When a (001) film of LaSe (~9 Å thick, outermost La replaced by Lu) is calculated with DFT (r2SCAN), the density of states N(E) averaged over approximately E_F ± 0.2 eV is 0.387 states/eV per atom. When FePtAs (space group P-62m) is calculated with DFT (r2SCAN), the density of states N(E) averaged over approximately E_F ± 0.4 eV is 0.699 states/eV per atom, the degree of spin polarisation around E_F is -49.61 % and the maximum site-projected spin moment is 3.038 μB. When Ga substituting for Si in Ge2SiC (space group R3m) (1 in 7) is calculated with DFT (r2SCAN), the density of states N(E) averaged over approximately E_F ± 0.4 eV is 0.135 states/eV per atom. When a sheet of alpha-GeS (N = 2 layers) is calculated with DFT (LDA), the calculated VBM–CBM gap is 1.48 eV. In experiments on GeS (Pnma), the band gap is 1.6 eV (nanostructure, 60 layers, absorption edge). We ran rSCAN on a Bi dopant on a Te site (Bi(Te)) (next to 3 V) in WVS2Te2 (space group P3m1) (substitution level 1/8) and found that its density of states N(E) averaged over approximately E_F ± 0.4 eV is 0.245 states/eV per atom, its degree of spin polarisation around E_F is -21.81 %, its total spin moment per cell is 4.45 μB and its maximum site-projected spin moment is 1.288 μB. When a Ta dopant on a Ti site (TaTi) (site 3 of 3) in ordered Hf0.25Ti0.75Si0.75Ge0.25 (space group Pm) (substitution level 1/12) is calculated with DFT (r2SCAN), the energy of substitution is 0.67 eV. When Ge2Sb2Se2S3 (space group Cm) is calculated with MACE-MPA-0 (machine-learned potential) (remark: doubtful: the cell and its end members may not have kept one structure), the alloy formation enthalpy from the Cm parent compounds Ge2Sb2Se5 and Ge2Sb2S5 is 7.467 meV/atom. We ran rev-vdW-DF2 on a sheet of PbSe (space group Cmcm) (3 layers) and found that its ionization potential is 4.63 eV. When a C dopant on a P site (CP) in ordered Al0.25Ga0.75P (space group P-42m) (doped at 1 in 16, biaxially strained by +2.4% in the (001) plane) is calculated with DFT-PBEsol, the energy of substitution is 2.82 eV. We ran DFT-PBE on InAlO3 (space group R-3c) and found that its hole effective mass (harmonic mean over directions) is 1.722 m_e. We ran DFT-PBEsol on Si3SnGe2 (space group Cm) and found that its alloy formation enthalpy from the Cm parent compounds SiGe and SiSn is 24.69 meV/atom. We ran AM05 on the (11-20) surface of ilmenite CdSnO3 (space group R-3) (8.2 Å film) and found that its ionization potential is 6.76 eV.